eta-Sn₄Au [Ccce] by revPBE → E_f 0.0 eV per atom; vs experiment: Sn4Au (phase not stated): formation enthalpy = -9.25 kcal/mol (298.15 K)
rock-salt argentous fluoride by optB86b-vdW → average volume per atom 15 Å³ per atom; vs experiment: volume = 14.89 Å³/atom (diffraction)
rock-salt LiBr [Fm-3m] by r2SCAN+D3 → high-frequency dielectric constant ε_∞ 3.27; vs experiment: electronic permittivity = 3.17
cubic GeTe [Fm-3m] by RPBE → high-frequency dielectric constant ε_∞ 69.1; vs experiment: GeTe (R3m): electronic permittivity = 36 (295 K)
1T-titanium(IV) selenide [P3̄m1] by r2SCAN, Reuss's bound, as under hydrostatic pressure → bulk elastic modulus 19 GPa
1T-stannic selenide by LAK → average volume per atom 28 Å³ per atom; vs experiment: volume = 25.73 Å³/atom (diffraction)
CdIn₂S₄ (cadmium thioindate) [Fd3̄m] by HSE06+D3 → static dielectric constant ε_0 12; vs experiment: static permittivity = 17
Cr₂(SO₄)₃ (chromic sulphate) [R3̄] by r²SCAN → total magnetic moment per atom 0.4 Bohr magnetons per atom
PrFe4P12 [Im-3] by r²SCAN → c33 347 GPa, c44 125 GPa, c66 125 GPa
RhSb₃ (rhodium triantimonide) [Im3̄] by revPBE → isotropic shear modulus 50.4 GPa, isotropic Young's modulus 126 GPa, Poisson's ratio of a randomly oriented polycrystal 0.250, c11 164 GPa, c12 43.4 GPa, c13 43.4 GPa
Cr3Si-type AlMo₃ by HSE06 → average volume per atom 15 Å³ per atom
alpha-calcium tetraborate by PBE0 → E_f -2.7 eV per atom; vs experiment: formation enthalpy = -3360.3 kJ/mol (single crystal, 298 K)